Cu5Ge (R32), +1.5% uniaxial strain along [11-20] by r²SCAN -> calculated band-gap energy 0.0 eV
cubic CsPbCl$_3$ (Pm$\bar{3}$m, No. 221), -3% equibiaxial strain in (001), other strain components zero by GGA-PBEsol -> m$_e$* 0.22 m_e
Rb$_2$Sc$_2$Sb$_2$S (I4/mmm, No. 139), lattice parameters set to Rb$_2$Sc$_2$Bi$_2$S values by WC -> density of states within about 0.2 eV of the Fermi energy 0.280 states/eV per atom
Cu3Au-type VPt$_3$, +3% equibiaxial strain in (001) by GGA-PBEsol -> density of states within about 0.2 eV of the Fermi energy 1.111 states/eV per atom, degree of spin polarisation around E$_F$ 74.12 %, maximum spin magnetic moment on a single atom 1.396 μB, average in-plane stress (tensile positive) 9.355 GPa [observed: unstrained VPt3 (phase not stated): ordered moment = 1 μB (for V, 1.7 K, atomically ordered)]
Hf$_3$NbN (Pm$\bar{3}$m, No. 221) by WC -> bulk modulus 177 GPa
Mg2Sc6O (Fm-3m), -1.2% biaxial strain in the (001) plane by BEEF-vdW -> mean atomic volume 21 A^3/atom
Si$_3$Ge$_4$ (C2/m, No. 12), pressure: 4 GPa by r²SCAN -> hole conductivity effective mass (directional harmonic mean) 0.159 m_e
C$_8$H$_7$ClO$_2$Ru (P$\bar{1}$, No. 2), +3% equibiaxial strain in (001) by B1WC -> calculated smallest direct gap 3.995 eV
TiNb6Ge (Amm2) by GGA-PBEsol -> density of states within about 0.2 eV of the Fermi energy 1.052 states/eV per atom
SiH$_8$ (I$\bar{4}$m2, No. 119) by DD-RSH-CAM -> calculated band-gap energy 11.6 eV
RuCo$_2$NiGe$_2$ (P3m1, No. 156) by GAM -> net spin moment 0.4 μB per atom
MnNiF$_6$ (R$\bar{3}$, No. 148) by r²SCAN -> lowest ω$_{opt}$(Γ) (< 0 if imaginary) 142.7 1/cm
TiCu2Al (P63/mmc), +1.5% biaxial strain in the (0001) plane by r²SCAN -> density of states within about 0.2 eV of the Fermi energy 0.396 states/eV per atom, strain energy 5.579 meV/atom, average in-plane stress (tensile positive) 4.598 GPa
PbMgSe2 (Pmmn), +1.5% shear strain between [010] and [100] by rev-vdW-DF2 -> strain energy 0.795 meV/atom, shear stress component 0.586 GPa
Ti$_3$NbFe$_2$ (P4/mmm, No. 123) by GGA-PBEsol -> mean atomic volume 14 A^3/atom
In2Al5As6Sb (R3m), -0.75% uniaxial strain along [1-100] by PET-MAD-S 1.6 (machine-learned potential) -> mean atomic volume 25 A^3/atom
Lu$_3$Cu$_3$SeS$_5$ (P31m, No. 157) by r²SCAN -> mean atomic volume 20 A^3/atom
C$_6$H$_6$S$_6$ (P2$_1$/c, No. 14), uniaxial [010] strain of +2.4% by rVV10 -> strain energy 0.396 meV/atom, uniaxial stress (+ tensile, − compressive) 0.377 GPa
Mo2N (I41/amd) by LDA -> formation energy from the elements -0.6 eV/atom [observed: formation enthalpy = -69.61 kJ/mol (powder, 298 K, combustion calorimetry)]
Ca2YSe3 (P-3m1) by r2SCAN+D3(BJ)-ATM -> density of states within about 0.2 eV of the Fermi energy 0.234 states/eV per atom
cubic YSn$_3$ by MACE-MPA-0 (machine-learned potential) -> bulk modulus 60 GPa
Ti$_2$Co$_7$ (Fmmm, No. 69) by EAM (force field) -> lowest ω$_{opt}$(Γ) (< 0 if imaginary) 59.91 1/cm
MoPtTi (Cmmm, No. 65) by SevenNet-l3i5 (machine-learned potential) (remark: doubtful: it relaxed to a cell whose proportions differ from the given one's by over 8%) -> bulk modulus 210 GPa
AlH$_3$ (R$\bar{3}$c, No. 167), pressure: 5 GPa by WC -> hole conductivity effective mass (directional harmonic mean) 0.905 m_e
Pt6GeSi2 (Fmmm) by WC -> calculated band-gap energy 0.0 eV
IrGa (Pnma) by PET-OMAD-S (machine-learned potential) -> bulk modulus 195 GPa
Pb3CGe2 (P-4m2) by MACE-MPA-0 (machine-learned potential) -> G$_{Hill}$ 16.35 GPa, VRH-averaged elastic modulus E 43.79 GPa, elastic tensor component C$_{11}$ 76.22 GPa, elastic tensor component C$_{12}$ 27.09 GPa, elastic tensor component C$_{13}$ 38.19 GPa, elastic tensor component C$_{33}$ 51.90 GPa
Cu$_2$CoI$_4$ (Fmm2, No. 42), +2.25% equibiaxial strain in (001), other strain components zero by r²SCAN -> mean nearest-neighbor separation 2.611 Å, smallest first-neighbour distance of copper 2.631 Å, maximum first-shell bond length around copper 2.633 Å
ReTe$_2$ (P$\bar{6}$m2, No. 187) by GGA-PBEsol (remark: doubtful: it includes the strain energy of another functional's geometry) -> formation energy from the elements 0.2 eV/atom
La4O3 (I4/mmm), -1% biaxial strain in the (001) plane by MN15-L -> density of states within about 0.2 eV of the Fermi energy 0.598 states/eV per atom
GeSeTe, sheet by SevenNet-0 (machine-learned potential) (remark: without LO-TO splitting) -> highest Γ-point phonon frequency 216 1/cm
SrLaRu$_2$Ge$_2$ (P4mm, No. 99) by HISS (remark: without LO-TO splitting) -> highest Γ-point phonon frequency 269 1/cm